DFT results

ferroelectric LiTaO3, uniaxial strain ε = +1.6% along [0001] | HSE06@PBE | calculated smallest direct gap 5.679 eV; vs expt.: unstrained LiTaO3 (R3c): smallest direct gap = 4.9 eV (298 K)
HfVSe4 (Cmmm, orthorhombic) | DFT (PBEsol) | volume 23 Å³/atom
L21 Co2CrSi | DFT (PBE) | volume 11 Å³/atom
anti-ThCr2Si2-type Er2BiO2 (I4/mmm, tetragonal), at a pressure of 12 GPa | DFT (PBEsol) | change in volume -14.26 %
BaPbF4 (R-3m) | SevenNet-l3i5 (machine-learned potential) | energy of formation -3.2 eV/atom
InGa5SbAs5 (P3m1) | r2SCAN meta-GGA | energy of formation -0.4 eV/atom
VNbN2 (P4/mmm, tetragonal) | SevenNet-l3i5 (machine-learned potential) | energy of formation -0.9 eV/atom
AuBr (Fm-3m, cubic) | DFT-LDA | volume 22 Å³/atom; vs expt.: AuBr (I41/amd): volume = 27.85 Å³/atom (diffraction)